Calculated properties

## wurtzite-derived zinc silicon nitride(010), 9.5 Å film
HSE06@PBE results
electron affinity (EA): 3.3 eV

## WGeSi in I4mm
GGA-PBE results
electronic density of states near the Fermi level (within about 0.2 eV): 0.157 states/eV per atom
mean Fermi speed: 5.010 10⁵ m/s

## CuAu-type PtNi(110), 3.8 Å film
GGA-PBE results
average nearest-neighbor distance: 2.549 angstrom
film thickness t from the outermost nuclear positions: 1.879 angstrom
minimum interatomic distance: 2.549 angstrom

## Ge3Si3N8 in R3
DFT-LDA results
theoretical widest DOS gap near the Fermi level EF: 2.960 eV
theoretical gap between the highest occupied and lowest unoccupied levels: 2.960 eV

## Sn2SeTe in P21/m
optB86b-vdW results
theoretical Eg (direct): 0.589 eV

## beta-germanium(IV) nitride(0001), 6.2 Å film
GLLB-SC results
theoretical Eg (direct): 2.746 eV

## Fe4Co in C2/m, (100) surface, 17.1 Å film
MACE-MPA-0 (machine-learned potential) results
surface energy: 2.8 J/m2

## IrTiO4 in Cmmm
GGA-PBE results
remark: doubtful: it includes the strain energy of another functional's geometry
formation energy from the elements: -1.9 eV/atom

## Cd3SeTe2 in P3m1
GGA-PBE results
cell parameter a: 4.585 angstrom
cell length c: 11.22 angstrom
density: 5.459 g/cm3
average nearest-neighbor distance: 2.773 angstrom
minimum interatomic distance: 2.686 angstrom

## NiPdCoFe3 in Cm
EAM (force field) results
cell volume per atom: 12 Å3/atom

## fluorite-type CuAl2 in Fm-3m
r2SCAN meta-GGA results
cell parameter a: 5.733 angstrom
density: 4.143 g/cm3
average nearest-neighbor distance: 2.482 angstrom
minimum interatomic distance: 2.482 angstrom
expt.: CuAl2 (θ, I4/mcm): density = 4.36 g/cm³

## CrNaSe2(11-20) in R-3m, 5.6 Å film
GGA-PBEsol results
surface energy: 0.8 J/m2

## orthorhombic GeS in Pnma, sheet, 4 layers
rev-vdW-DF2 results
electron affinity (EA): 3.8 eV
expt.: GeS (Pnma): electron affinity = 4.11 eV (photoemission ionisation energy minus band gap)

## Al2NP in R3m, Se-for-P substitution, 1 in 7
GGA-PBEsol results
cell parameter a: 3.452 angstrom
cell length c: 17.51 angstrom
average nearest-neighbor distance at the 4-coordinate dopant site: 2.393 angstrom
change in cell volume per atom: 0.581 %

## antifluorite disodium oxide(111), 19.2 Å film
r2SCAN meta-GGA results
electron affinity (EA): 1.1 eV

## Al4P2AsSb(010) in Cm, 4.1 Å film
PBE+D3(BJ) results
ionization potential: 5.5 eV